r2SCAN meta-GGA run on LaCuGa2 [Cmmm], (101) surface finished: WF = 3.51 eV
r2SCAN meta-GGA run on Li5MgIn2 [R-3m], (11-20) surface finished: WF = 3.70 eV
r2SCAN meta-GGA run on AuPb4 [Ccce], (010) surface plane finished: WF = 3.66 eV
r2SCAN meta-GGA run on HfMnSi [Pnma], (013) surface finished: WF = 4.09 eV
r2SCAN meta-GGA run on Hf3MoZn2 [P-3m1], (12-32) surface plane finished: WF = 3.73 eV
r2SCAN meta-GGA run on YPt2Si [Pnma], (201) surface plane finished: WF = 4.07 eV
r2SCAN meta-GGA run on antiperovskite Er3TlC, (310) surface plane finished: WF = 3.02 eV
DFT (PBEsol) run on Nb2Cr2C3 [C2/m], (001) surface plane, ISPIN = 1 finished: WF = 4.39 eV
r2SCAN meta-GGA run on Sc8C2N3 [C2/m], (001) surface plane finished: WF = 4.33 eV
r2SCAN meta-GGA run on Ca4Cu [C2/m], (100) surface plane finished: WF = 2.90 eV
r2SCAN meta-GGA run on Hf3ZnN [Cmcm], (130) surface finished: WF = 3.91 eV
r2SCAN+rVV10 run on PrRhIn4 [Cmcm], (100) surface plane finished: WF = 4.16 eV
r2SCAN meta-GGA run on CaRhAl [Pnma], (201) surface plane finished: WF = 3.36 eV
r2SCAN meta-GGA run on ThMn2Co3 [P6/mmm], (30-31) surface finished: WF = 3.53 eV
r2SCAN meta-GGA run on Lu3Cu4Si4 [Immm], (114) surface plane finished: WF = 4.10 eV
r2SCAN meta-GGA run on Sm-type Li, (01-15) surface plane finished: WF = 3.15 eV [measured: Li (Im-3m): work function = 2.93 eV]
r2SCAN meta-GGA run on PtAg8 [I4/mmm], (301) surface plane finished: WF = 4.52 eV
r2SCAN+rVV10 run on Ba2Rh2Sn [C2/c], (11-1) surface finished: WF = 2.54 eV
r2SCAN meta-GGA run on BaRh2Ga2 [Fddd], (111) surface plane finished: WF = 2.74 eV
r2SCAN meta-GGA run on Zr2Te3 [C2/m], (10-1) surface plane finished: WF = 4.13 eV
r2SCAN meta-GGA run on Sc3SiN [Cmcm], (011) surface plane finished: WF = 3.23 eV
r2SCAN meta-GGA run on Fe10Al6B [P-31m], (11-22) surface plane finished: WF = 4.34 eV
r2SCAN meta-GGA run on Ba2CuSn3 [Fmmm], (010) surface plane finished: WF = 1.19 eV
r2SCAN meta-GGA run on Dy3Sc2S7 [C2/m], (101) surface plane finished: WF = 4.19 eV